Calculated properties

According to a learned potential, on a structure that the potential relaxed and DFT didn't, SiB6 (C2/m, no. 12) has a volume of the MLFF-optimized structure without DFT optimization of 9.09 Å^3/atom, a ΔE_f with both energy and relaxation from an ML potential instead of DFT of 0.217 eV atom⁻¹ and an energy relative to competing phases from a machine-learning potential, on a geometry optimized with the potential but not with DFT of 237 meV per atom. Experimentally, SiB6 (Pm-3m) has a volume of 10.06 Å³/atom (diffraction). Experimentally, SiB6 (phase not stated) has a formation enthalpy of -117 kJ/mol, or -0.173 eV/atom.
According to DFT-r2SCAN, MgCa2I6 (P-31m, no. 162) has a bulk modulus of 26 GPa.
According to r²SCAN+rVV10, Mn2Be2Zn9As2Te10(01-12) (P3m1, no. 156) has a surface energy σ of 0.75 J m-2.
According to DFT-r2SCAN, IrTaO4 (I41md) has a rigidity modulus of 88 GPa and an E-modulus of 236 GPa.
According to DFT-HSE06, VFeSrO5 (C2/c, no. 15) has an average altermagnetic splitting ⟨ΔE⟩ from HSE06 of 0.033 eV.
According to r²SCAN+DMFT at 600 K with a fixed double counting, paramagnetic, CrV8Hf3 (P-4m2, no. 115) (double counting: fixed, bands: r2scan, kelvin: 600) has an energy gap from paramagnetic DMFT of 0.0 eV, a ratio of the DMFT effective mass to the band mass of 1.37 and an instantaneous local moment from dynamical mean-field theory of 2.69 Bohr magnetons.
At the DFT-r2SCAN level, hexagonal Li3P (P63/mmc, no. 194) shows an E_form of -0.80 eV atom⁻¹.
At the DFT-r2SCAN level, CrZrMg2C2N2 (P63/mmc, no. 194) shows an E_form of -0.75 eV atom⁻¹.
At the DFT-r2SCAN level, K2I3Cl (R-3m, no. 166) shows a crystal density of 3.04 g/cc, a formation energy ΔE_cp relative to the most competing phases of 74 meV per atom and a cohesive energy E_c of 2.38 eV atom⁻¹.
According to r²SCAN+rVV10, Bi2PdMn2 (Cm, no. 8) has an E_form of -0.18 eV atom⁻¹.
According to DFT-r2SCAN, ScNiPt2 (P4/mmm) has a crystal density of 13.90 g/cc, a formation energy ΔE_cp relative to the most competing phases of -24 meV per atom, a cohesive energy E_c of 5.95 eV atom⁻¹ and a density of states at the Fermi level of 0.51 per eV per atom.
At the r²SCAN+rVV10 level, SiP2N4S (P21, no. 4) shows a magnetic moment of 0.00 μB per atom.